Computed values

HfNi2Si2 (I4/mmm) by SevenNet-0 (machine-learned potential) -> cell volume per atom 14 A^3/atom
Cd4SSeTe2 (#6), (001) biaxial strain, ε_∥ = +3%, ε_⊥ = 0 by Stillinger-Weber (force field) (remark: without LO-TO splitting) -> highest-frequency Γ mode without LO–TO splitting 325 cm-1
ScTaO4 (scandium tantalate) (#119) by DFT-PBE -> B_0 168 GPa
half-Heusler TiPtSn (F-43m), -3% biaxial strain in the (001) plane by DFT-PBEsol -> crystal density 10.58 g/cm^3, ⟨d_NN⟩ 2.644 angstrom, shortest center-to-vertex distance in the Ti coordination polyhedron 2.644 angstrom, longest Ti bond length in the first coordination shell 2.644 angstrom, lattice strain Δd/d_0 of the (001) planes 3.558 %
VNbO5 (vanadium niobium oxide) (#6), +0.8% isotropic strain within the (001) plane by DFT-PBE -> hole effective mass (harmonic mean over directions) 2.064 m0
RuIr2NbO8 (ruthenium iridium niobium oxide) (#35), uniaxial strain ε = -0.8% along [001] by DFT-PBE -> electronic DOS in a window of about ±0.4 eV centered on the Fermi energy 0.442 states/eV per atom, spin polarization near the Fermi level -2.87 %, maximum atom-resolved spin moment 0.268 Bohr magnetons, total energy per atom referenced to zero strain 0.605 meV/atom, axial stress under uniaxial loading (tensile positive) -2.026 GPa
GeV3C3Sn (#25), under 4 GPa by DFT-PBEsol -> longest C bond length in the first coordination shell 2.123 angstrom, relative volume variation -2.694 %
zinc-blende NbN (F-43m) by RPBE -> calculated electronic band gap 0.0 eV [measured: NbN (phase not stated): band gap = 0 eV (a metal, no gap)]
CuC6 (copper carbide) (#191) by GFN1-xTB (tight binding) -> electronic DOS in a window of about ±0.2 eV centered on the Fermi energy 0.216 states/eV per atom
CdHg3S3Se (Amm2) by DFT-HSE06 -> calculated electronic band gap 0.5 eV
Co4NiSi10 (cobalt nickel silicide) (#12), uniaxial strain ε = -0.8% along [001] by GFN1-xTB (tight binding) -> total energy per atom referenced to zero strain 0.238 meV/atom, axial stress under uniaxial loading (tensile positive) -0.710 GPa
TlAuAs2 (thallium gold arsenide) (#123) by PET-MAD-S 1.6 (machine-learned potential) -> cell volume per atom 23 A^3/atom
MgZn3O4 (magnesium zinc oxide) (#115) by PBE0+D3(BJ) -> calculated minimum vertical band gap 3.650 eV [measured: MgZn3O4 (alloy, P63mc): band gap = 3.83 eV (film, optical absorption)]
intermetallic FeIr2Sn3 (#65) by DFT-PBE -> calculated electronic band gap 0.0 eV
orthorhombic zinc monoantimonide (#61), under 8 GPa by PET-OMat-S (machine-learned potential) -> cell volume per atom 22 A^3/atom [measured: ZnSb (Pbca) at ambient pressure: volume = 24.41 Å³/atom (diffraction)]
Sr2PtSO6 (#12) by DFT-PBEsol -> total (electronic + ionic) dielectric constant 10